compound; space group; case; method; remark; result; observed
orthorhombic NbGeTe4; Cmc2_1, #36; sheet, 1L; rVV10; -; cleavage energy 0.46 J/m2; -
LaIrPtSi2; P4/nmm; -; GGA-PBEsol; -; density of states within about 0.2 eV of the Fermi level 0.347 states/eV per atom; -
PbSnSe3; C2; -; SG4; -; density of states within about 0.4 eV of the Fermi level 0.255 states/eV per atom; -
orthorhombic TiW; Cmme, #67; (010) surface, thickness t = 4.5 Å; GGA-PBEsol; -; surface energy 2.74 J/m2; -
orthorhombic Zr6Ru5Pd; Immm, #71; -; GGA-PBEsol; without LO-TO splitting; highest zone-center phonon 244 cm-1; -
Ti2Ta2Co; I4/mmm; neutral Ti-on-Co antisite, 25-atom cell; PBEsol+DMFT; -; "largest lasting moment of a d shell in the paramagnet 0.275 μB; largest instantaneous moment of a d shell 1.677 μB"; -
Hf2ZrIn3; -; (010) film, ~13 Å slab cut parallel to {110} of the tetragonal parent structure, with Cd occupying the outermost In sites; HSE; -; calculated band gap 0.00 eV; -
cubic YbHg; Pm-3m, #221; V_Yb^0, periodic cell with 32 atoms; r²SCAN; doubtful: the average over energy may be far from the value at the Fermi level itself, and can even change the other way; density of states within about 0.4 eV of the Fermi level 5.154 states/eV per atom; -
monoclinic ZrTeS4; P2/m, #10; -; HISS+SOC; -; "calculated smallest direct gap 1.680 eV; hole mass (harmonic mean over directions) 0.219 m_e"; -
Sc4CoPd2Zn; R-3m; (10-10) surface, 5.3 Å film; r²SCAN; -; surface energy 1.52 J/m2; -
hexagonal CaHgSn; P6_3mc, #186; (10-10) surface, thickness t = 4.2 Å; GGA-PBEsol; -; calculated band gap 0.00 eV; -
hexagonal CaMg6Y2; P6/mmm, #191; (11-20) surface, thickness t = 13.5 Å; HSE; -; work function 3.70 eV; -
Fe2Si; P-3m1; Sn substituting for Si, 1 in 12; BEEF-vdW; -; "density of states within about 0.4 eV of the Fermi level 0.669 states/eV per atom; spin polarisation near the Fermi level 25.13 %; net spin moment of the cell 24.34 μB; largest spin moment on one atom 2.560 μB"; -
Ga5Al2Sb7; I-4m2; Ge substituting for Sb (site 4 of 4), 1 in 14; N12; -; "calculated widest gap near the Fermi level 0.251 eV; calculated gap between filled and empty levels 0.000 eV"; -
rhombohedral In12SeS3; R-3m, #166; -; r²SCAN; -; calculated band gap 0.00 eV; -
monoclinic ZrTiO4; P2_1, #4; (001) surface, thickness t = 15.3 Å; r²SCAN; -; calculated smallest direct gap 2.866 eV; bulk ZrTiO4 (alloy, Pbcn): band gap 3.65 eV (diffuse reflectance at room temperature)
zincblende CdTe; F-43m, #216; Nb_Cd, 6.25% Nb doping; r²SCAN; -; "lattice constant a 6.566 Å; mean distance from the doped site to its 4 nearest neighbours 2.783 Å; change in volume per atom 0.362 %"; -
C40 VSi2; P6_422, #181; -; r²SCAN; -; formation energy -0.46 eV/atom; formation enthalpy -30 kcal/mol, or -0.434 eV/atom (298 K)
rhombohedral Y8GeSe3S3; R-3m, #166; V_Y^0 (5-fold site), pure-element reservoirs, 30-atom supercell; PET-MAD-S 1.6 (machine-learned potential); -; formation energy 2.49 eV; -
rhombohedral Al8C3N4; R-3m, #166; In_Al (next to 1 N), 1 out of 24; MACE-MPA-0 (machine-learned potential); -; substitution energy 2.46 eV; -
Sr2Pd2Bi3; -; (100) film, ca. 11 Å thick, in the ordered crystal's own setting, outermost Bi sites occupied by Sb; r²SCAN; doubtful; work function 3.06 eV; -
Cu3Ga3Se2Te4; Cc; neutral Ga vacancy (next to 3 Se and 1 Te), 24-atom cell; HSE; -; "calculated widest gap near the Fermi level 1.191 eV; calculated gap between filled and empty levels 0.000 eV"; -
trigonal Ti3IrCo2; P-3m1, #164; (10-10) surface, thickness t = 7.3 Å; vdW-DF-cx; -; work function 3.64 eV; -
MgRhF6; R-3; Bi substituting for Rh, 1 in 4; GGA-PBEsol; doubtful: the moment doesn't fit the electron count, so bands are partly filled on this k-mesh; "density of states within about 0.4 eV of the Fermi level 0.532 states/eV per atom; spin polarisation near the Fermi level -54.41 %; net spin moment of the cell 3.885 μB; largest spin moment on one atom 0.625 μB"; -